{"formula": "β-divanadium pentoxide", "case": "-1.2% axial strain in the [100] direction", "xc": "HSEsol", "computed band gap [eV]": 2.84, "measured": "unstrained V2O5 (orthorhombic layered (Pmmn)): optical gap 2.38 eV (optical reflectance)"}
{"formula": "LiSnAs", "sg": "P6_3mc", "xc": "HSE12", "computed band gap [eV]": 0.00}